Calculated properties

crystal & symmetry & system & method & remark & result & expt. \\
\hline
TiPdAl & P63/mmc & - & DFT-r2SCAN & - & density of states N(E) averaged over approximately EF ± 0.2 eV 0.711 states/eV per atom & - \\
Pb3BiO6 & R-3 & - & BLYP & - & density of states N(E) averaged over approximately EF ± 0.2 eV 0.232 states/eV per atom & - \\
Pt6PbAl & P4/mmm & - & HSEsol & - & density of states N(E) averaged over approximately EF ± 0.2 eV 0.350 states/eV per atom & - \\
YCu2GeP & I4mm & on the lattice of YRu2GeP & DFT-PBEsol & doubtful & density of states N(E) averaged over approximately EF ± 0.2 eV 0.397 states/eV per atom & - \\
Pt4NiCu5 & C2/m & - & LDA+SOC & - & density of states N(E) averaged over approximately EF ± 0.2 eV 0.991 states/eV per atom; maximum local spin moment 0.018 Bohr magnetons & - \\
TiMnTe4 & P-3m1 & - & r2SCAN+rVV10 & - & density of states N(E) averaged over approximately EF ± 0.2 eV 0.491 states/eV per atom; degree of spin polarisation around EF 54.57 %; maximum local spin moment 3.557 Bohr magnetons & - \\
Pb2TeSe6 & C2/m & - & DFT (LDA) & - & density of states N(E) averaged over approximately EF ± 0.2 eV 0.277 states/eV per atom & - \\
Ag2Cu2Zn & R-3m & - & DFT-r2SCAN & - & density of states N(E) averaged over approximately EF ± 0.2 eV 0.270 states/eV per atom & - \\
PtCoO2 delafossite & - & ε_[0001] = -1.5%, uniaxial & WC & - & density of states N(E) averaged over approximately EF ± 0.2 eV 0.140 states/eV per atom & - \\
Ir2InB & Cmcm & ε_[010] = -1%, uniaxial & DFT-PBEsol & doubtful: the average over energy may be far from the value at the Fermi level itself, and can even change the other way & density of states N(E) averaged over approximately EF ± 0.2 eV 0.312 states/eV per atom & - \\
PdNi2AuIn2 & Cmmm & - & DFT-r2SCAN & - & density of states N(E) averaged over approximately EF ± 0.2 eV 0.582 states/eV per atom & - \\
Y2Mn3CoGa4 & P-4m2 & with the lattice vectors of Y2Mn3CoSi4 & DFT-r2SCAN & - & density of states N(E) averaged over approximately EF ± 0.2 eV 0.544 states/eV per atom; degree of spin polarisation around EF -23.40 %; maximum local spin moment 3.248 Bohr magnetons & - \\
VMnAl2 & P4/mmm & +1.5% biaxial strain in the (001) plane & HISS & - & density of states N(E) averaged over approximately EF ± 0.2 eV 0.404 states/eV per atom; degree of spin polarisation around EF -62.57 %; maximum local spin moment 3.447 Bohr magnetons & - \\
ScGe2 & Cmcm & -2.4% biaxial strain in the (001) plane & TM & - & density of states N(E) averaged over approximately EF ± 0.2 eV 0.367 states/eV per atom & - \\
L12 Fe3Ge & - & ε_[001] = +2%, uniaxial & WC & - & density of states N(E) averaged over approximately EF ± 0.2 eV 0.773 states/eV per atom; average band velocity magnitude at EF 2.325 10⁵ m/s; degree of spin polarisation around EF -61.61 %; maximum local spin moment 2.151 Bohr magnetons & unstrained Fe3Ge (Pm-3m): ordered moment = 2.2 μB (for Fe, by magnetisation measurements) \\
V4Re3 & I4/mmm & - & DFT-r2SCAN & - & density of states N(E) averaged over approximately EF ± 0.2 eV 0.506 states/eV per atom & - \\
Ti2CrIr2NiAl2 & P-4m2 & with the lattice vectors of Ti2CrIr2NiGa2 & DFT-r2SCAN & doubtful & density of states N(E) averaged over approximately EF ± 0.2 eV 0.475 states/eV per atom; degree of spin polarisation around EF -12.51 %; maximum local spin moment 2.295 Bohr magnetons; orbital part of the moment on the most strongly magnetic element 0.036 Bohr magnetons & - \\
NbWMo2 & Fm-3m & - & DFT-HSE06 & - & density of states N(E) averaged over approximately EF ± 0.2 eV 0.386 states/eV per atom; average band velocity magnitude at EF 8.743 10⁵ m/s & - \\
Ti5Al & Cmmm & under biaxial strain of +1.6% in the (001) plane & DFT-PBEsol & doubtful: the average over energy may be far from the value at the Fermi level itself, and can even change the other way & density of states N(E) averaged over approximately EF ± 0.2 eV 1.276 states/eV per atom & - \\
hafnium monosulfide & P63/mmc & - & r2SCAN+SOC & - & density of states N(E) averaged over approximately EF ± 0.2 eV 0.266 states/eV per atom & - \\
TaWCo3Ni3 & Amm2 & - & DFT (LDA) & - & density of states N(E) averaged over approximately EF ± 0.2 eV 0.528 states/eV per atom & - \\
YPdGeSi & Cmcm & under biaxial strain of +0.5% in the (010) plane & DFT-r2SCAN & - & density of states N(E) averaged over approximately EF ± 0.2 eV 0.279 states/eV per atom; strain energy 0.257 meV/atom; avg. in-plane stress (+ = tension) 0.473 GPa & - \\
YPtPO & P4/nmm & with the lattice vectors of LaPtPO & DFT-PBEsol & - & density of states N(E) averaged over approximately EF ± 0.2 eV 0.337 states/eV per atom & - \\
SrFe2Se4 & I4/m & under biaxial strain of +0.8% in the (001) plane & v2-sregTM & - & density of states N(E) averaged over approximately EF ± 0.2 eV 0.789 states/eV per atom; degree of spin polarisation around EF 26.78 %; maximum local spin moment 1.854 Bohr magnetons & - \\
CaMgZn2Al2 & P-3m1 & - & DFT (LDA) & - & density of states N(E) averaged over approximately EF ± 0.2 eV 0.389 states/eV per atom & - \\
B2 RhGa & Pm-3m & - & rev-vdW-DF2 & - & density of states N(E) averaged over approximately EF ± 0.2 eV 0.436 states/eV per atom; average band velocity magnitude at EF 4.286 10⁵ m/s & - \\
Zr3Ti3CoSeS & P-6 & - & DFT (LDA) & - & density of states N(E) averaged over approximately EF ± 0.2 eV 0.748 states/eV per atom & - \\
LuNi3Si2 & P6/mmm & - & MGGAC & - & density of states N(E) averaged over approximately EF ± 0.2 eV 0.617 states/eV per atom & - \\
TaNb3B4 & Pm-3m & ε_[110] = +1.6%, uniaxial & DFT (LDA) & - & density of states N(E) averaged over approximately EF ± 0.2 eV 0.222 states/eV per atom & - \\
BaAl4 & I4/mmm & - & DFT-r2SCAN & - & density of states N(E) averaged over approximately EF ± 0.2 eV 0.256 states/eV per atom & - \\
BaYPt4 & F-43m & - & DFT-r2SCAN & - & density of states N(E) averaged over approximately EF ± 0.2 eV 0.689 states/eV per atom & - \\
UCo2Ni2Sn & Imm2 & under biaxial strain of +1.2% in the (100) plane & DFT-r2SCAN & doubtful: the average over energy may be far from the value at the Fermi level itself, and can even change the other way & density of states N(E) averaged over approximately EF ± 0.2 eV 1.100 states/eV per atom & - \\